With GGA-PBEsol, we obtain for Hf2TiVO8 in Cm (+2% biaxial strain in the (100) plane, other dimensions held) a largest atomic spin magnetic moment of 0.722 μ_B, a strain-induced change in total energy of 12.08 meV per atom and a ⟨σ$_∥$⟩ (tension positive) of 7.068 GPa.

Calculations on ZrFeN$_2$Cl in F222, No. 22 with GGA-PBEsol yield a largest atomic spin magnetic moment of 2.371 μ_B.

With GGA-PBE, we obtain for LiFePO$_4$ (lithium iron(II) phosphate) in Fdd2, No. 43 (FM) a largest atomic spin magnetic moment of 3.320 μ_B. Measurements on LiFePO4 (olivine, Pnma) find an ordered moment of 3.93 μB (single crystal, for Fe, 10 K, single-crystal neutron diffraction).

With r²SCAN, we obtain for the sodium chromium selenide NaCrSe$_2$ in R$\bar{3}$m, No. 166 (+3% equibiaxial strain in (0001), other strain components zero) a largest atomic spin magnetic moment of 3.237 μ_B and a ⟨σ$_∥$⟩ (tension positive) of 3.887 GPa. Experimentally, unstrained NaCrSe2 (R-3m) has an ordered moment of 2.36 μB (for Cr, powder neutron diffraction).

Calculations on Li2MgMn3O8 in R-3m with r²SCAN yield a largest atomic spin magnetic moment of 2.867 μ_B. Measurements on Li2MgMn3O8 (cation-ordered cubic spinel, P4332) find an ordered moment of 3 μB (powder, for Mn, 1.8 K, SQUID magnetisation isotherm up to 7 T).

Calculations on BeGdZn$_{12}$ intermetallic in Fm$\bar{3}$c, No. 226 with PBE+U yield a largest atomic spin magnetic moment of 6.950 μ_B.

Calculations on post-perovskite CoNaF$_3$ with HSE yield a largest atomic spin magnetic moment of 2.771 μ_B. In the lab, CoNaF3 (Pnma) shows an ordered moment of 3.4 μB (for Co, 4.2 K).

Calculations on GdAgPb intermetallic in P6$_3$/mmc, No. 194 with GGA-PBEsol yield a largest atomic spin magnetic moment of 7.036 μ_B.